Al4 As3 In2 P3 (space group No. 156), fixed Ga2Al4P3As3 cell | PBEsol+D3(BJ) | calculated bandgap 1.2 eV
Ge1 Sc2 Te4 (space group No. 166), +1% (0001) biaxial strain | r2SCAN+rVV10 | E_strain 1.607 meV per atom | mean in-plane stress σ∥ (positive = tensile) 0.870 GPa
Nb-Mo compound Nb5Mo (space group No. 65) | PBEsol | N(E) within ~0.4 eV of EF 1.173 states/eV per atom
Ba1 N1 O2 Ta1 (space group No. 99) | PBEsol | volume per atom 14 Å³ per atom
Ti-Ag compound Ti2Ag (space group No. 139) | LDA (remark: without LO-TO splitting) | ω_max(Γ) 296 cm^-1
barium triselenide (space group No. 113), under uniaxial strain of +2.4% in the [100] direction | PET-MAD-S 1.6 (machine-learned potential) | average lattice thermal conductivity at room temperature 0.821 W/mK | κL (⊥ c, 300 K) 0.823 W/mK | lattice contribution to the c-axis thermal conductivity at room temperature 0.817 W/mK | Tr(κL)/3 at room temperature with zero isotopic mass variance 0.823 W/mK [experiment: unstrained BaSe3 (P-421m): thermal conductivity = 1.07 W/(m K) (polycrystal, 295 K, total thermal conductivity of a semiconductor)]
nickel platinum nitride Ni3PtN (space group No. 221) | HISS | N(E) within ~0.4 eV of EF 0.322 states/eV per atom
cesium lithium bismuth bromide CsLi2BiBr6 (space group No. 148), -1% (10-10) biaxial strain | PBEsol+D3(BJ) | calculated min. direct gap 3.362 eV
LiCu2VSe4 (space group P-42m) | LDA | formation energy per atom -0.6 eV/atom
Ge8 Si1 Sn3 (space group No. 156), applied [11-20]–[0001] shear of +6.75% | GFN1-xTB (tight binding) | E_strain 7.593 meV per atom | tangential stress 1.366 GPa
cadmium mercury telluride Cd4HgTe5 (space group No. 119) | Stillinger-Weber (force field) | incompressibility 43 GPa
P1 Se1 Ta1 (space group No. 71) | SG4 | volume per atom 17 Å³ per atom
magnesium aluminum tin oxide MgAl2SnO6 (space group No. 146) | MACE-MPA-0 (machine-learned potential) | incompressibility 178 GPa
La-Ag-Cd compound La2AgCd3 (space group No. 187), at 1.5 GPa | WC | N(E) within ~0.2 eV of EF 0.719 states/eV per atom
S1 Se3 Zn4 (space group No. 156) | Stillinger-Weber (force field) | volume per atom 22 Å³ per atom
BeHgSn2As4 (space group I-4) | PET-OMat-S+D3(BJ) (machine-learned potential) | formation energy per atom 0.0 eV/atom
H1 I1 Se1 Ti1 (space group No. 160) | HSE06+D3 | unit cell dimension a 3.478 angstrom | lattice constant c 20.95 angstrom | density 5.784 g/cm^3 | average distance from each atom to its closest neighbor 2.341 angstrom
Al1 B4 N5 (space group No. 160), +0.5% (0001) biaxial strain | PBEsol (remark: without LO-TO splitting) | ω_max(Γ) 1242 cm^-1
Ca-Zn-Y compound Ca2ZnY (space group No. 99) | PBEsol | direction-averaged ρλ 20.26 10⁻¹⁶ Ω m² | in-plane ρλ product 21.17 10⁻¹⁶ Ω m² | isotropic Poisson ratio (VRH) 0.251 | speed of sound (longitudinal, polycrystalline) 4.097 km s⁻¹ | polycrystalline transverse sound velocity 2.364 km s⁻¹ | θD from elastic constants 251.1 K
silver copper gallium oxide AgCuGa2O4 (space group No. 187) | LDA+U | volume per atom 11 Å³ per atom
Mg2SiTe4 (space group I-42m) | r²SCAN | electron effective mass 0.65 m₀
cesium yttrium sulfide CsYS2 (space group No. 194) | SevenNet-l3i5 (machine-learned potential) (remark: without LO-TO splitting) | ω_max(Γ) 275 cm^-1
In4 S1 Se5 (space group No. 8) | LDA (remark: doubtful: the gap is so narrow that the bands may be crossed or inverted) | calculated bandgap 0.0 eV
Ga1 In3 S4 Te2 (space group No. 1) | PBEsol | volume per atom 29 Å³ per atom
Mg-La-Cu-Al compound MgLaCu2Al (space group No. 119) | PET-OMat-S (machine-learned potential) | incompressibility 67 GPa
nickel silver nitride Ni3AgN (space group No. 221), -3% (001) biaxial strain | PET-OMat-S (machine-learned potential) | lowest zone-center optical phonon frequency (negative if imaginary) 119.8 cm^-1
Pd-Ag-Sn compound PdAg4Sn (space group No. 12) | HSE06 | volume per atom 18 Å³ per atom
As5 B1 Ga4 (space group No. 119), uniaxial [100] strain of +2%, laterally clamped | GFN1-xTB (tight binding) (remark: without LO-TO splitting) | ω_max(Γ) 505 cm^-1
Cs2SI4 (space group I4/mmm) | r2SCAN+D4 | static εr 8
Cu2GaBTeSe3 (space group P1) | PBEsol | incompressibility 78 GPa
hafnium palladium platinum germanide Hf4PdPt3Ge4 (space group No. 215), fixed Ti4PdPt3Ge4 cell | HSE06 | average distance from each atom to its closest neighbor 2.556 angstrom | average of the 4 shortest interatomic distances from the Hf site 2.565 angstrom
Ti-Nb-Ni-Zn compound TiNbNi2Zn2 (space group No. 164), uniaxial [1-100] strain of +2%, laterally clamped | HSE06 | calculated bandgap 0.0 eV